{"formula": "NbGa3", "sg": "I4/mmm", "case": "+0.8% uniaxial strain along [001]", "xc": "DFT-HSE06", "density of states within about 0.2 eV of the Fermi level [states/eV per atom]": 0.101, "energy relative to the unstrained cell [meV/atom]": 0.836, "uniaxial stress, positive in tension [GPa]": 2.119}
{"formula": "MoPt2-type VPt2", "sg": "Immm", "case": "-2.25% biaxial strain in the (010) plane", "xc": "SG4", "remark": "without LO-TO splitting", "top optical phonon [cm-1]": 239}
{"formula": "Ga3BN2As2", "sg": "Cm", "xc": "DFT-HSE06", "density of states within about 0.2 eV of the Fermi level [states/eV per atom]": 0.024}
{"formula": "Ti2CuPdAl2", "sg": "C2/m", "case": "fixed Zr2CuPdAl2 cell", "xc": "DFT-HSE06", "calculated band gap [eV]": 0.0}
{"formula": "ordered MgSn0.5Ge0.5As2", "sg": "I-4", "xc": "DFT-r2SCAN", "volume [Å³/atom]": 26}
{"formula": "Ti2NbZn3", "sg": "P4/mmm", "xc": "DFT-r2SCAN", "resistivity from phonons at 300 K (in the basal plane) [μΩ cm]": 21.53, "resistivity from phonons at 300 K (along c) [μΩ cm]": 42.86, "electron-phonon coupling constant λ": 0.449, "electrons' mean free path at 300 K [nm]": 5.345}
{"formula": "TiRh", "sg": "P2/m", "xc": "DFT-PBEsol", "remark": "without LO-TO splitting", "top optical phonon [cm-1]": 277}
{"formula": "NaScSSe", "sg": "P3m1", "xc": "DFT-r2SCAN", "remark": "doubtful", "mean electron mass [m_e]": 1.29}
{"formula": "InAlCl6", "sg": "C2", "xc": "DFT (LDA)", "remark": "doubtful: it includes the strain energy of another functional's geometry", "energy of formation [eV/atom]": -1.5}
{"formula": "HfWN2", "sg": "P-6m2", "xc": "DFT-HSE06", "density of states within about 0.4 eV of the Fermi level [states/eV per atom]": 0.337}
{"formula": "ordered Cs1.5Rb0.5N3I", "sg": "P4", "xc": "SCAN+rVV10", "volume [Å³/atom]": 28}
{"formula": "Ba3Lu4O9", "sg": "R3", "case": "uniaxially strained by -0.75% along [1-100]", "experimental value": "unstrained Ba3Lu4O9 (R3): a = 6.03, c = 24.753 Å (diffraction)", "xc": "DFT-r2SCAN", "lattice constant a [Å]": 5.969, "lattice constant c [Å]": 24.91, "density [g/cm³]": 8.097, "mean distance to the nearest neighbour [Å]": 2.266, "shortest distance from Ba to its first shell of neighbours [Å]": 2.684, "longest distance from Ba to its first shell of neighbours [Å]": 2.761}